Simulation summary

At the HSE06+D3 level, W2MoSe6 in P-6m2 (-0.75% biaxial strain in the (0001) plane) shows an atomic volume of 21 Å3/atom. According to SevenNet-l3i5 (machine-learned potential), Ru6Rh6CuNi3 in Fmm2 has an atomic volume of 13 Å3/atom. According to r²SCAN, Ru3Ni in I4/mmm (at 2 GPa) has an atomic volume of 13 Å3/atom. According to GGA-PBEsol, MnTiF6 in Fm-3m (-1% biaxial strain in the (111) plane) has an atomic volume of 15 Å3/atom. According to GGA-PBEsol, NaAu3HfTe4 in P-43m (+2.4% biaxial strain in the (001) plane) has an atomic volume of 31 Å3/atom. At the SevenNet-l3i5 (machine-learned potential) level, neodymium cuprate in I4/mmm shows an atomic volume of 14 Å3/atom. Measurements on it find a volume of 13.45 Å³/atom (20 K, diffraction). According to r²SCAN, HfZr2O in C2 (at 12 GPa) has an atomic volume of 16 Å3/atom. According to GGA-PBEsol, Pb2SnS2Te in P3m1 has an atomic volume of 27 Å3/atom. At the r²SCAN level, Ta3Zr3VBi2 in P-62m shows an atomic volume of 21 Å3/atom. At the GGA-PBEsol level, WMo2Ru2 in I4mm shows an atomic volume of 15 Å3/atom. According to LDA, K2SrPbGe2O7 in P3 has an atomic volume of 17 Å3/atom. At the GGA-PBEsol level, NpAsTe in P4/nmm (+2% uniaxial strain along [001]) shows an atomic volume of 24 Å3/atom. According to rev-vdW-DF2, WTiMo2S8 in Imm2 has an atomic volume of 18 Å3/atom. According to PET-OMat-S (machine-learned potential), hexagonal Gd2O3 in P-3m1 has an atomic volume of 14 Å3/atom. Experimentally, Gd2O3 (Ia-3) has a volume of 15.80 Å³/atom (293 K, diffraction). At the GGA-PBEsol level, Sc4In3N7 in I4/mmm (-0.5% biaxial strain in the (001) plane) shows an atomic volume of 12 Å3/atom. At the r²SCAN+rVV10 level, C10H4N2S2 in P2_1/c shows an atomic volume of 12 Å3/atom. When it is measured, the volume is 12.86 Å³/atom (293 K, diffraction). At the PET-OMat-S (machine-learned potential) level, Sc4Te3S4 in C2/m shows an atomic volume of 24 Å3/atom. According to GGA-PBEsol, BaSrSc4O8 in P-31m has an atomic volume of 16 Å3/atom. According to GGA-PBEsol, AlBiO3 in P-3m1 has an atomic volume of 12 Å3/atom. According to MACE-MPA-0+D3(BJ) (machine-learned potential), selenium trioxide in Cmcm (at 4 GPa) (remark: doubtful: it relaxed to a cell whose proportions differ from the given one's by over 8%) has an atomic volume of 16 Å3/atom. Experiment gives SeO3 (P-421c) at ambient pressure a volume of 15.32 Å³/atom (diffraction). According to SCAN, CaAuBi in P6_3/mmc has an atomic volume of 27 Å3/atom. Experimentally, CaAuBi (F-43m) has a volume of 26.80 Å³/atom (diffraction). At the SCAN+rVV10 level, NbCr3C4 in Pm-3m (-1% biaxial strain in the (001) plane) (remark: doubtful) shows an atomic volume of 10 Å3/atom. According to r²SCAN+rVV10, CaPdPO6 in P312 has an atomic volume of 11 Å3/atom. According to r²SCAN, UNi2Sn in Fm-3m has an atomic volume of 17 Å3/atom. Experiment gives it a volume of 17.05 Å³/atom (diffraction). According to GGA-PBEsol, Cd5Hg2Se2Te5 in R3m has an atomic volume of 33 Å3/atom. According to GGA-PBEsol, MnCu5As in P4/mmm (at 5 GPa) has an atomic volume of 13 Å3/atom. According to PET-OMat-S (machine-learned potential), Cs2PbHfSe4 in P2/m has an atomic volume of 33 Å3/atom. At the GGA-PBEsol level, Ba2SrSn2O7 in I4/mmm (at 15 GPa) shows an atomic volume of 14 Å3/atom. At the GGA-PBEsol level, lapieite (CuNiSbS3) (-0.5% biaxial strain in the (001) plane) shows an atomic volume of 18 Å3/atom. According to GGA-PBEsol, AuLi4 in I4/m has an atomic volume of 16 Å3/atom. At the SevenNet-0 (machine-learned potential) level, CrVNbN3 in I4mm (remark: doubtful: it relaxed to a cell whose proportions differ from the given one's by over 8%) shows an atomic volume of 10 Å3/atom. According to r²SCAN, CrTa4NbB6 in P2/m has an atomic volume of 12 Å3/atom.